Boltzmann equation in r2SCAN predicts that CaTiGeO5 in C2/c has a share of the lattice thermal conductivity that is tunnelling between modes at 300 K by the Boltzmann equation in r2SCAN of 35.53 %, a ratio of the best direction's lattice thermal conductivity to the worst's at 300 K by the Boltzmann equation in r2SCAN of 1.37, a lattice thermal conductivity in its worst direction at 300 K by the Boltzmann equation in r2SCAN of 2.19 W/(m K), a mean width of the phonons, as a share of their frequency, at 300 K by the Boltzmann equation in r2SCAN of 6.13 % and a mean lattice thermal conductivity at 300 K by the Boltzmann equation in r2SCAN of 2.66 W/(m K). Boltzmann equation in r2SCAN predicts that sapphire (aluminum(III) oxide) has a share of the lattice thermal conductivity that is tunnelling between modes at 300 K by the Boltzmann equation in r2SCAN of 1.71 %, a ratio of the best direction's lattice thermal conductivity to the worst's at 300 K by the Boltzmann equation in r2SCAN of 1.10, a lattice thermal conductivity in its worst direction at 300 K by the Boltzmann equation in r2SCAN of 34.66 W/(m K), a mean width of the phonons, as a share of their frequency, at 300 K by the Boltzmann equation in r2SCAN of 0.73 %, a mean lattice thermal conductivity at 300 K by the Boltzmann equation in r2SCAN of 35.84 W/(m K) and a mean lattice thermal conductivity in r2SCAN at 300 K in grains of 20 nm of 12.7 W/(m K). Experimentally, Al2O3 (R-3c) has a thermal conductivity of 35 W/(m K) (α, ceramic, 273 K). Boltzmann equation in r2SCAN predicts that β-lithium metagallate has a share of the lattice thermal conductivity that is tunnelling between modes at 300 K by the Boltzmann equation in r2SCAN of 1.00 %, a ratio of the best direction's lattice thermal conductivity to the worst's at 300 K by the Boltzmann equation in r2SCAN of 1.16, a lattice thermal conductivity in its worst direction at 300 K by the Boltzmann equation in r2SCAN of 20.14 W/(m K), a mean width of the phonons, as a share of their frequency, at 300 K by the Boltzmann equation in r2SCAN of 0.90 % and a mean lattice thermal conductivity in r2SCAN at 300 K of 21.8 W/(m K). Experiment gives it a thermal conductivity of 17 W/(m K) (single crystal, 295 K, 3-omega). Boltzmann equation in r2SCAN predicts that AlTaO4 in Pbcn has a share of the lattice thermal conductivity that is tunnelling between modes at 300 K by the Boltzmann equation in r2SCAN of 5.55 %, a ratio of the best direction's lattice thermal conductivity to the worst's at 300 K by the Boltzmann equation in r2SCAN of 2.04, a lattice thermal conductivity in its worst direction at 300 K by the Boltzmann equation in r2SCAN of 6.91 W/(m K), a mean width of the phonons, as a share of their frequency, at 300 K by the Boltzmann equation in r2SCAN of 1.23 % and a mean lattice thermal conductivity in r2SCAN at 300 K of 11.21 W/(m K). Measurements on AlTaO4 (C2/m) find a thermal conductivity of 3.9 W/(m K) (polycrystal, 94.5% dense, 298 K, laser flash with DSC heat capacity). Boltzmann equation in r2SCAN predicts that 2H-carborundum in #186 has a share of the lattice thermal conductivity that is tunnelling between modes at 300 K by the Boltzmann equation in r2SCAN of 0.01 %, a ratio of the best direction's lattice thermal conductivity to the worst's at 300 K by the Boltzmann equation in r2SCAN of 1.17, a lattice thermal conductivity in its worst direction at 300 K by the Boltzmann equation in r2SCAN of 428.99 W/(m K), a mean width of the phonons, as a share of their frequency, at 300 K by the Boltzmann equation in r2SCAN of 0.13 % and a mean lattice thermal conductivity in r2SCAN at 300 K of 477.4 W/(m K). In the lab, SiC (α, P63mc) shows a thermal conductivity of 490 W/(m K) (300 K). Boltzmann equation in r2SCAN predicts that monocalcium ferrite (CaFe2O4) in #63 has a share of the lattice thermal conductivity that is tunnelling between modes at 300 K by the Boltzmann equation in r2SCAN of 17.44 % and a mean width of the phonons, as a share of their frequency, at 300 K by the Boltzmann equation in r2SCAN of 5.12 %. Boltzmann equation in r2SCAN predicts that CaTiTeO6 in #149 has a share of the lattice thermal conductivity that is tunnelling between modes at 300 K by the Boltzmann equation in r2SCAN of 3.10 %, a ratio of the best direction's lattice thermal conductivity to the worst's at 300 K by the Boltzmann equation in r2SCAN of 1.86, a lattice thermal conductivity in its worst direction at 300 K by the Boltzmann equation in r2SCAN of 4.55 W/(m K), a mean width of the phonons, as a share of their frequency, in r2SCAN at 300 K of 1.7 % and a mean lattice thermal conductivity in r2SCAN at 300 K of 7.16 W/(m K). Boltzmann equation in r2SCAN gives MgCdSe2 in #115 a share of the lattice thermal conductivity that is tunnelling between modes at 300 K by the Boltzmann equation in r2SCAN of 0.78 %, a ratio of the best direction's lattice thermal conductivity to the worst's at 300 K by the Boltzmann equation in r2SCAN of 1.21, a lattice thermal conductivity in its worst direction at 300 K by the Boltzmann equation in r2SCAN of 6.66 W/(m K), a mean width of the phonons, as a share of their frequency, at 300 K by the Boltzmann equation in r2SCAN of 1.11 % and a mean lattice thermal conductivity in r2SCAN at 300 K of 7.6 W/(m K). Boltzmann equation in r2SCAN predicts that Mg2NiTa2O8 in #15 has a share of the lattice thermal conductivity that is tunnelling between modes at 300 K by the Boltzmann equation in r2SCAN of 9.92 % and a mean width of the phonons, as a share of their frequency, at 300 K by the Boltzmann equation in r2SCAN of 1.63 %. Boltzmann equation in r2SCAN gives monocalcium dialuminate (CaAl4O7) in #15 a share of the lattice thermal conductivity that is tunnelling between modes at 300 K by the Boltzmann equation in r2SCAN of 6.98 %, a ratio of the best direction's lattice thermal conductivity to the worst's at 300 K by the Boltzmann equation in r2SCAN of 1.53, a lattice thermal conductivity in r2SCAN at 300 K in the worst direction of 8.03 W/(m K), a mean width of the phonons, as a share of their frequency, at 300 K by the Boltzmann equation in r2SCAN of 1.18 % and a mean lattice thermal conductivity at 300 K by the Boltzmann equation in r2SCAN of 9.70 W/(m K). Boltzmann equation in r2SCAN predicts that Ba2Sc2O5 in #55 has a share of the lattice thermal conductivity that is tunnelling between modes at 300 K by the Boltzmann equation in r2SCAN of 10.80 %, a ratio of the lattice thermal conductivity in r2SCAN at 300 K in the best direction to that in the worst of 1.24, a lattice thermal conductivity in r2SCAN at 300 K in the worst direction of 3.84 W/(m K), a mean width of the phonons, as a share of their frequency, in r2SCAN at 300 K of 2.5 % and a mean lattice thermal conductivity at 300 K by the Boltzmann equation in r2SCAN of 4.18 W/(m K). Boltzmann equation in r2SCAN+rVV10 gives MgHg2Cd2Te5 in #119 a share of the lattice thermal conductivity that is tunnelling between modes at 300 K by the Boltzmann equation in r2SCAN of 13.60 %, a ratio of the best direction's lattice thermal conductivity to the worst's at 300 K by the Boltzmann equation in r2SCAN of 1.50, a lattice thermal conductivity in its worst direction at 300 K by the Boltzmann equation in r2SCAN of 0.50 W/(m K), a mean width of the phonons, as a share of their frequency, at 300 K by the Boltzmann equation in r2SCAN of 5.80 % and a mean lattice thermal conductivity at 300 K by the Boltzmann equation in r2SCAN of 0.66 W/(m K).